Simulation summary

## Ag3TeO4F (space group P-43m)
PBEsol results
formation enthalpy: -0.51 eV/atom

## monoclinic Br (space group P21/c, no. 14)
HSE06+D3(BJ) results
remark: without LO-TO splitting
highest phonon wavenumber at q = 0 (without LO–TO splitting): 294 cm⁻¹
measured: Br (Cmce): highest zone-centre phonon = 301 cm⁻¹ (Raman spectroscopy)

## tetragonal Mg2NaRbSb2 (space group P4mm, no. 99)
PET-OMat-S (machine-learned potential) results
bulk modulus K: 15 GPa

## tetragonal GaAlSe5 (space group I-4, no. 82)
r²SCAN results
crystallographic density D_x: 4.612 g/cm3
nearest-neighbor distance averaged over all atoms: 2.458 Å
unit cell dimension a: 7.423 Å
c-axis length: 6.424 Å
mean distance between the Se site and its first-shell neighbors: 2.508 Å

## HfCuNiAl (space group P63mc)
MACE-MPA-0 (machine-learned potential) results
elastic modulus C44: 64.58 GPa
polycrystalline Poisson's ratio ν (Hill average): 0.290
polycrystalline longitudinal elastic wave velocity v_l: 5.089 km s⁻¹
polycrystalline shear wave velocity: 2.765 km s⁻¹
Debye temperature from elastic wave velocities: 373.2 K

## tetragonal PbHgCu2S4 (space group I-42m, no. 121)
r²SCAN results
density of states N(E) averaged over approximately E_F ± 0.2 eV: 0.247 states/eV per atom

## LaPt2Zn3 (space group P6/mmm), on the lattice of SrPt2Zn3
r²SCAN results
resistivity ρ at 300 K: 14.5 μΩ·cm

## orthorhombic CdPb3Te4 (space group Pmmm, no. 47), biaxial ε_∥ = +2%, (001) plane
PET-OMAD-S (machine-learned potential) results
remark: without LO-TO splitting
highest phonon wavenumber at q = 0 (without LO–TO splitting): 115 cm⁻¹

## trigonal Ga2Zn2GdSr (space group P-3m1, no. 164)
PBEsol results
formation enthalpy: -0.51 eV/atom

## pyrite-type SnO2 (space group Pa-3, no. 205)
r²SCAN results
mean atomic volume: 11.1 A^3/atom
measured: SnO2 (P42/mnm): volume = 11.91 Å³/atom (diffraction)

## tetragonal Zr2LuN3 (space group I4/mmm, no. 139)
MACE-MPA-0 (machine-learned potential) results
remark: without LO-TO splitting
highest phonon wavenumber at q = 0 (without LO–TO splitting): 474 cm⁻¹

## tetragonal CuNa2PS4 (space group I-42m, no. 121)
PET-OMat-S (machine-learned potential) results
formation enthalpy: -0.60 eV/atom